## Al2 Ga1 P3(010) slab (space group Imm2), 11.6-Å-thick slab
DFT (PBEsol) results
calculated band-gap energy: 1.16 eV

## FeSe (ferrous selenide) (space group P4/nmm), isolated sheet, 2-layer
RPBE results
remark: doubtful
DOS within ~0.2 eV of E_F: 0.742 states/eV per atom

## Ge1 N8 Si4 Zr1 (space group F-43m)
DFT (PBEsol) results
K_0: 259 GPa

## Al1 C1 Hf1 Nb1(11-20) slab (space group P-3m1), 8.0-Å-thick slab
DFT (PBEsol) results
DOS within ~0.2 eV of E_F: 0.665 states/eV per atom

## A15 triniobium aluminide (space group Pm-3n)
DFT (LDA) results
DOS within ~0.4 eV of E_F: 1.313 states/eV per atom

## ordered Ba0.8Sr0.2, (100)-oriented slab, roughly 11 Å in thickness, corresponding to a {210} face of the cubic parent
DFT (PBEsol) results
work function φ: 2.36 eV

## ordered Mg0.5Cd0.5I2 (space group C2/m)
PBE+D3(BJ) results
wavenumber of the lowest-lying optical phonon at the Brillouin zone centre (negative if imaginary): 46.64 cm⁻¹

## chalcostibite copper antimony disulfide(100) slab, 9.2-Å-thick slab
DFT (PBE) results
electron affinity χ: 4.16 eV
observed: CuSbS2 (Pnma): electron affinity 3.43 eV (XPS)

## InGaPAs (space group P3m1)
WC results
calculated gap between the highest occupied and lowest unoccupied levels: 0.000 eV

## Al2 Ga1 N1 P2(100) slab (space group I-4m2), 5.5-Å-thick slab
MACE-MPA-0 (machine-learned potential) results
surface formation energy: 0.94 J m⁻²

## InGaO3 (space group R32)
r2SCAN+D3(BJ) results
cell volume per atom: 11.1 Å3/atom
observed: InGaO3 (P63/mmc): volume 11.42 Å³/atom (diffraction)

## S2 Se2 Sn1 Zr1 (space group Pm)
PBE+D3(BJ) results
average layer-to-layer distance: 5.884 angstrom

## NaCl-type tin arsenide(110) slab, 10.1-Å-thick slab
DFT (PBEsol) results
work function φ: 4.61 eV

## Cd2SeS (space group P-4m2)
DFT (PBEsol) results
S-wave velocity of the polycrystalline material: 1.760 km/s
θ_D from the mean sound velocity: 198.1 K

## In1 O3 Sc1 (space group R32), neutral missing In atom (v_In), simulation box of 40 atoms
HSEsol results
calculated width of the largest electronic gap close to E_F: 2.447 eV
calculated gap between the highest occupied and lowest unoccupied levels: 1.259 eV
net spin magnetization integrated over the cell: 3 μB
largest atomic spin magnetic moment: 0.658 μB

## Ge1 Pd1 Pt1 Si1(100) slab (space group Pmn21), 7.1-Å-thick slab
rev-vdW-DF2 results
work function φ: 4.92 eV

## wurtzite CdTe (space group P63mc), (10-10) surface, 11.9 Å film
DFT (LDA) results
electron affinity χ: 4.35 eV
observed: CdTe (F-43m): electron affinity 4.4 eV (approximate value)

## ordered W0.5Mo0.5N (space group P3m1)
DFT (PBE) results
θ_D from the mean sound velocity: 386.9 K

## B1 K1 N2 Na2 (space group I4/mmm), Cu incorporated on the Na sublattice (Cu_Na), 1/10 substitution
DFT (LDA) results
calculated width of the largest electronic gap close to E_F: 1.719 eV
calculated gap between the highest occupied and lowest unoccupied levels: 1.719 eV

## Al4PAs3 (space group Amm2)
DFT (r2SCAN) results
calculated width of the largest electronic gap close to E_F: 1.689 eV
calculated gap between the highest occupied and lowest unoccupied levels: 1.689 eV

## Co1 Ni1 Si4(10-10) slab (space group R-3m), 4.4-Å-thick slab
DFT (r2SCAN) results
surface formation energy: 1.91 J m⁻²

## ZnSnN2 (zinc tin nitride) (space group P-6m2), (11-20) surface plane, 3.6-Å-thick slab
PBE+D3 results
DOS within ~0.2 eV of E_F: 0.224 states/eV per atom

## tungstenite (tungsten disulphide) (space group P63/mmc), isolated sheet, 2-layer
rev-vdW-DF2 results
electron affinity χ: 4.14 eV
observed: WS2 (R3m): electron affinity 3.62 eV (film, 1 layer, inverse photoemission with UPS)

## Ga1 In5 Se6 (space group Cm), isolated sheet, 2-layer
r2SCAN+D3(BJ) results
cleavage energy E_cl: 0.26 J m⁻²

## Pd1 Pt1 Se2 Te2 (space group P3m1), neutral Pd interstitial (Pd_i), simulation box of 36 atoms
vdW-DF2 results
DOS within ~0.4 eV of E_F: 0.395 states/eV per atom

## Bi1 Mg1 N4 Sb1 Zn1 (space group I-4m2)
PBE+D3(BJ) results
remark: doubtful: the cell and its end members may not have kept one structure
energy of mixing ΔE_mix (reference states: Mg2BiSbN4 and Zn2BiSbN4, both in space group I-4m2): -4.906 meV per atom

## NbNiAl2 (space group I-4m2)
DFT (PBE) results
DOS within ~0.2 eV of E_F: 0.871 states/eV per atom
average Fermi velocity: 2.972 10⁵ m/s

## ordered InSe0.5S0.5 (space group R3m), As incorporated on the S sublattice (As_S), 1/7 substitution
revPBE+D3(BJ) results
remark: doubtful: it includes the strain energy of another functional's geometry
substitution energy E_sub: 1.82 eV

## C3 Ta1 Ti1 W1(11-20) slab (space group P3m1), 6.2-Å-thick slab
DFT (PBEsol) results
work function φ: 4.26 eV

## Cr (chromium metal) (space group Im-3m), (111) surface plane, 6.5-Å-thick slab
WC results
DOS within ~0.2 eV of E_F: 1.313 states/eV per atom

## As1 Ga1 In1 N1 (space group P3m1), neutral Ga interstitial (Ga_i), simulation box of 36 atoms
DFT (PBEsol) results
largest atomic shift in the host crystal: 0.151 angstrom

## C15 NbCr2, W incorporated on the Cr sublattice (W_Cr), 1/16 substitution
DFT (PBEsol) results
unit-cell parameter a: 6.908 angstrom
average distance from the impurity site to the 6 nearest atoms: 2.510 angstrom
relative change in volume per atom: 1.693 %